La2AlO2 (I4/mmm, No. 139) | HSEsol+SOC | mean atomic volume 23.2 Å3/atom
Rb2KAg3Sb2 (R-3m, No. 166) | MACE-MPA-0 (machine-learned potential) | mean atomic volume 34.7 Å3/atom
Sn3Ge6C (R3m, No. 160) | DFT-PBEsol | mean atomic volume 23.9 Å3/atom
C6H4BBrO2 (C2/c, No. 15) | PET-OMAD-S+D3(BJ) (machine-learned potential) | mean atomic volume 11.3 Å3/atom; vs measured: volume 12.09 Å³/atom (120 K, diffraction)
MoIrAu (P21/m, No. 11) | hybrid DFT (HSE06) | mean atomic volume 15.3 Å3/atom
In4Al2NAs5 (P3m1), -2% biaxial strain in the (0001) plane | DFT (r2SCAN) | mean atomic volume 23.5 Å3/atom
CsTaCl6 (R-3, No. 148) | DFT (r2SCAN) | mean atomic volume 32.5 Å3/atom
CuNbMo14 (Cmmm) | MACE-MPA-0 (machine-learned potential) | mean atomic volume 15.7 Å3/atom
HfZr2CrN4 (C2, No. 5) | MACE-MPA-0 (machine-learned potential) | mean atomic volume 11.3 Å3/atom
Sc4NiZnAlGa (R3m, No. 160) | DFT (r2SCAN) | mean atomic volume 18.2 Å3/atom
Cd7Se5Te2 (R3m) | DFT-PBEsol | mean atomic volume 29.9 Å3/atom
MnPt7 (I4/mmm, No. 139) | DFT-PBEsol | mean atomic volume 14.8 Å3/atom
Ba3NiRu2Ir3As6 (F222), +2.4% biaxial strain in the (100) plane | DFT-PBEsol | mean atomic volume 21.3 Å3/atom
TiCo6Si5 (Cmmm) | DFT (r2SCAN) | mean atomic volume 10.9 Å3/atom
Y2BiTe (R-3m, No. 166) | SevenNet-0 (machine-learned potential) | mean atomic volume 30.5 Å3/atom
Bi4As2O3 (P-3m1) | HSE06+D3 | mean atomic volume 20.6 Å3/atom